Calculated properties

Sc2RhGeSi (C2/m, No. 12)
functional: DFT (r2SCAN)
remark: metallic, and in good metals electrons carry most of the heat
bulk/shear modulus ratio: 1.69
compressional wave velocity: 6.29 km s⁻¹
shear wave velocity: 3.62 km s⁻¹
average elastic wave velocity v_m: 4.02 km s⁻¹
Debye temperature: 462 K
minimum lattice thermal conductivity: 1.1 W m-1 K-1

Y2Au3InAl4 (P-4m2)
functional: DFT (r2SCAN)
remark: metallic, and in good metals electrons carry most of the heat
bulk/shear modulus ratio: 2.47
compressional wave velocity: 4.40 km s⁻¹
shear wave velocity: 2.25 km s⁻¹
average elastic wave velocity v_m: 2.53 km s⁻¹
Debye temperature: 277 K
minimum lattice thermal conductivity: 0.67 W m-1 K-1

TlNdS2 (R-3m, No. 166)
functional: r2SCAN+rVV10
bulk/shear modulus ratio: 1.81
compressional wave velocity: 3.70 km s⁻¹
shear wave velocity: 2.09 km s⁻¹
average elastic wave velocity v_m: 2.32 km s⁻¹
Debye temperature: 228 K
minimum lattice thermal conductivity: 0.48 W m-1 K-1

Ti2FePdBi2 (I-42d)
functional: DFT (r2SCAN)
bulk/shear modulus ratio: 2.19
compressional wave velocity: 3.97 km s⁻¹
shear wave velocity: 2.12 km s⁻¹
average elastic wave velocity v_m: 2.36 km s⁻¹
Debye temperature: 259 K
minimum lattice thermal conductivity: 0.62 W m-1 K-1

TmCo2B2C (I4/mmm)
functional: DFT (r2SCAN)
remark: metallic, and in good metals electrons carry most of the heat
bulk/shear modulus ratio: 2.20
compressional wave velocity: 6.05 km s⁻¹
shear wave velocity: 3.22 km s⁻¹
average elastic wave velocity v_m: 3.60 km s⁻¹
Debye temperature: 490 K
minimum lattice thermal conductivity: 1.5 W m-1 K-1

C20H24N2O6S2 (P-1, No. 2)
functional: r2SCAN+rVV10
bulk/shear modulus ratio: 2.15
compressional wave velocity: 3.77 km s⁻¹
shear wave velocity: 2.02 km s⁻¹
average elastic wave velocity v_m: 2.25 km s⁻¹
Debye temperature: 322 K
minimum lattice thermal conductivity: 1.0 W m-1 K-1

Sr2ErRuO6 double perovskite
functional: DFT (r2SCAN)
bulk/shear modulus ratio: 2.03
compressional wave velocity: 6.22 km s⁻¹
shear wave velocity: 3.39 km s⁻¹
average elastic wave velocity v_m: 3.78 km s⁻¹
Debye temperature: 473 K
minimum lattice thermal conductivity: 1.3 W m-1 K-1

CuScTe2 (C2/m, No. 12)
functional: r2SCAN+rVV10
bulk/shear modulus ratio: 1.78
compressional wave velocity: 3.81 km s⁻¹
shear wave velocity: 2.16 km s⁻¹
average elastic wave velocity v_m: 2.40 km s⁻¹
Debye temperature: 245 K
minimum lattice thermal conductivity: 0.53 W m-1 K-1

CaLa6Y (P4/mmm)
functional: DFT (r2SCAN)
remark: metallic, and in good metals electrons carry most of the heat
bulk/shear modulus ratio: 1.33
compressional wave velocity: 3.06 km s⁻¹
shear wave velocity: 1.87 km s⁻¹
average elastic wave velocity v_m: 2.07 km s⁻¹
Debye temperature: 182 K
minimum lattice thermal conductivity: 0.33 W m-1 K-1

PtAsS4 (C2/m, No. 12)
functional: r2SCAN+rVV10
remark: metallic, and in good metals electrons carry most of the heat
bulk/shear modulus ratio: 1.91
compressional wave velocity: 3.55 km s⁻¹
shear wave velocity: 1.97 km s⁻¹
average elastic wave velocity v_m: 2.20 km s⁻¹
Debye temperature: 241 K
minimum lattice thermal conductivity: 0.57 W m-1 K-1

Ti4MoGa3 (I4/mmm, No. 139)
functional: DFT (r2SCAN)
remark: metallic, and in good metals electrons carry most of the heat
bulk/shear modulus ratio: 2.83
compressional wave velocity: 5.64 km s⁻¹
shear wave velocity: 2.76 km s⁻¹
average elastic wave velocity v_m: 3.10 km s⁻¹
Debye temperature: 370 K
minimum lattice thermal conductivity: 1.0 W m-1 K-1

neodymium gallium oxide (Pnma, No. 62)
functional: DFT (r2SCAN)
bulk/shear modulus ratio: 2.08
compressional wave velocity: 6.38 km s⁻¹
shear wave velocity: 3.46 km s⁻¹
average elastic wave velocity v_m: 3.86 km s⁻¹
Debye temperature: 508 K
minimum lattice thermal conductivity: 1.4 W m-1 K-1
experiment: Debye temperature = 514.2 K (77 K, from elastic constants, ultrasonic elastic constants)

C8H10N2OS (P-1, No. 2)
functional: r2SCAN+rVV10
bulk/shear modulus ratio: 2.57
compressional wave velocity: 3.99 km s⁻¹
shear wave velocity: 2.02 km s⁻¹
average elastic wave velocity v_m: 2.26 km s⁻¹
Debye temperature: 317 K
minimum lattice thermal conductivity: 0.99 W m-1 K-1

Cu6GaSn (P-6m2)
functional: DFT (r2SCAN)
remark: metallic, and in good metals electrons carry most of the heat
bulk/shear modulus ratio: 2.75
compressional wave velocity: 4.73 km s⁻¹
shear wave velocity: 2.34 km s⁻¹
average elastic wave velocity v_m: 2.63 km s⁻¹
Debye temperature: 332 K
minimum lattice thermal conductivity: 0.94 W m-1 K-1

Ca3GeTe4 (Pmn21)
functional: r2SCAN+rVV10
bulk/shear modulus ratio: 1.60
compressional wave velocity: 3.89 km s⁻¹
shear wave velocity: 2.27 km s⁻¹
average elastic wave velocity v_m: 2.52 km s⁻¹
Debye temperature: 238 K
minimum lattice thermal conductivity: 0.47 W m-1 K-1

ordered Mg0.125Cd0.875O (P3m1, No. 156)
functional: DFT (r2SCAN)
bulk/shear modulus ratio: 5.59
compressional wave velocity: 4.59 km s⁻¹
shear wave velocity: 1.75 km s⁻¹
average elastic wave velocity v_m: 1.98 km s⁻¹
Debye temperature: 236 K
minimum lattice thermal conductivity: 0.72 W m-1 K-1

DyPtIn (P-62m, No. 189)
functional: DFT (r2SCAN)
remark: metallic, and in good metals electrons carry most of the heat
bulk/shear modulus ratio: 3.20
compressional wave velocity: 3.61 km s⁻¹
shear wave velocity: 1.69 km s⁻¹
average elastic wave velocity v_m: 1.91 km s⁻¹
Debye temperature: 204 K
minimum lattice thermal conductivity: 0.50 W m-1 K-1

Ba7Au4O (C2/m, No. 12)
functional: DFT (r2SCAN)
remark: metallic, and in good metals electrons carry most of the heat
bulk/shear modulus ratio: 2.86
compressional wave velocity: 2.31 km s⁻¹
shear wave velocity: 1.13 km s⁻¹
average elastic wave velocity v_m: 1.27 km s⁻¹
Debye temperature: 114 K
minimum lattice thermal conductivity: 0.23 W m-1 K-1

YZrCu2 (P4/mmm)
functional: DFT (r2SCAN)
remark: metallic, and in good metals electrons carry most of the heat
bulk/shear modulus ratio: 2.58
compressional wave velocity: 4.62 km s⁻¹
shear wave velocity: 2.34 km s⁻¹
average elastic wave velocity v_m: 2.62 km s⁻¹
Debye temperature: 292 K
minimum lattice thermal conductivity: 0.73 W m-1 K-1

YTiCo4 (F-43m)
functional: DFT (r2SCAN)
remark: metallic, and in good metals electrons carry most of the heat
bulk/shear modulus ratio: 3.34
compressional wave velocity: 5.10 km s⁻¹
shear wave velocity: 2.36 km s⁻¹
average elastic wave velocity v_m: 2.66 km s⁻¹
Debye temperature: 328 K
minimum lattice thermal conductivity: 0.94 W m-1 K-1

Zr3NiRhAuAl3 (P-6, No. 174)
functional: DFT (r2SCAN)
remark: metallic, and in good metals electrons carry most of the heat
bulk/shear modulus ratio: 2.03
compressional wave velocity: 5.70 km s⁻¹
shear wave velocity: 3.11 km s⁻¹
average elastic wave velocity v_m: 3.46 km s⁻¹
Debye temperature: 400 K
minimum lattice thermal conductivity: 0.99 W m-1 K-1

Mn6Ni16As7 (Fm-3m, No. 225)
functional: DFT (r2SCAN)
remark: metallic, and in good metals electrons carry most of the heat
bulk/shear modulus ratio: 2.30
compressional wave velocity: 5.71 km s⁻¹
shear wave velocity: 3.00 km s⁻¹
average elastic wave velocity v_m: 3.35 km s⁻¹
Debye temperature: 432 K
minimum lattice thermal conductivity: 1.2 W m-1 K-1

alpha-samarium sesquisulfide (Pnma, No. 62)
functional: DFT (r2SCAN)
bulk/shear modulus ratio: 2.06
compressional wave velocity: 4.88 km s⁻¹
shear wave velocity: 2.65 km s⁻¹
average elastic wave velocity v_m: 2.96 km s⁻¹
Debye temperature: 310 K
minimum lattice thermal conductivity: 0.70 W m-1 K-1

C3HClS3 (P21/c, No. 14)
functional: r2SCAN+rVV10
bulk/shear modulus ratio: 2.30
compressional wave velocity: 3.10 km s⁻¹
shear wave velocity: 1.63 km s⁻¹
average elastic wave velocity v_m: 1.82 km s⁻¹
Debye temperature: 208 K
minimum lattice thermal conductivity: 0.52 W m-1 K-1

MgGaCrO4 (P4122)
functional: r2SCAN+U
bulk/shear modulus ratio: 2.00
compressional wave velocity: 8.21 km s⁻¹
shear wave velocity: 4.50 km s⁻¹
average elastic wave velocity v_m: 5.02 km s⁻¹
Debye temperature: 691 K
minimum lattice thermal conductivity: 2.0 W m-1 K-1

MnCoAs2 (Pmc21, No. 26)
functional: DFT (r2SCAN)
remark: metallic, and in good metals electrons carry most of the heat
bulk/shear modulus ratio: 1.33
compressional wave velocity: 4.87 km s⁻¹
shear wave velocity: 2.99 km s⁻¹
average elastic wave velocity v_m: 3.30 km s⁻¹
Debye temperature: 401 K
minimum lattice thermal conductivity: 1.0 W m-1 K-1

barium trimolybdate (P21/c, No. 14)
functional: DFT (r2SCAN)
bulk/shear modulus ratio: 1.65
compressional wave velocity: 4.28 km s⁻¹
shear wave velocity: 2.48 km s⁻¹
average elastic wave velocity v_m: 2.75 km s⁻¹
Debye temperature: 341 K
minimum lattice thermal conductivity: 0.89 W m-1 K-1

BaZn(SO4)2 (P-3, No. 147)
functional: DFT (r2SCAN)
bulk/shear modulus ratio: 1.44
compressional wave velocity: 4.65 km s⁻¹
shear wave velocity: 2.79 km s⁻¹
average elastic wave velocity v_m: 3.09 km s⁻¹
Debye temperature: 388 K
minimum lattice thermal conductivity: 1.0 W m-1 K-1

Mn3Al2B2 (Cmmm, No. 65)
functional: DFT (r2SCAN)
remark: metallic, and in good metals electrons carry most of the heat
bulk/shear modulus ratio: 1.21
compressional wave velocity: 6.91 km s⁻¹
shear wave velocity: 4.34 km s⁻¹
average elastic wave velocity v_m: 4.78 km s⁻¹
Debye temperature: 641 K
minimum lattice thermal conductivity: 1.8 W m-1 K-1

Sc4GaSe2S (P2/m)
functional: DFT (r2SCAN)
remark: metallic, and in good metals electrons carry most of the heat
bulk/shear modulus ratio: 1.63
compressional wave velocity: 5.76 km s⁻¹
shear wave velocity: 3.35 km s⁻¹
average elastic wave velocity v_m: 3.71 km s⁻¹
Debye temperature: 407 K
minimum lattice thermal conductivity: 0.94 W m-1 K-1

Y3Zn3Si (Imm2)
functional: DFT (r2SCAN)
remark: metallic, and in good metals electrons carry most of the heat
bulk/shear modulus ratio: 1.64
compressional wave velocity: 4.98 km s⁻¹
shear wave velocity: 2.89 km s⁻¹
average elastic wave velocity v_m: 3.20 km s⁻¹
Debye temperature: 341 K
minimum lattice thermal conductivity: 0.76 W m-1 K-1

Sc4AuZn3 (P4/mmm, No. 123)
functional: DFT (r2SCAN)
remark: metallic, and in good metals electrons carry most of the heat
bulk/shear modulus ratio: 1.84
compressional wave velocity: 4.92 km s⁻¹
shear wave velocity: 2.76 km s⁻¹
average elastic wave velocity v_m: 3.07 km s⁻¹
Debye temperature: 345 K
minimum lattice thermal conductivity: 0.82 W m-1 K-1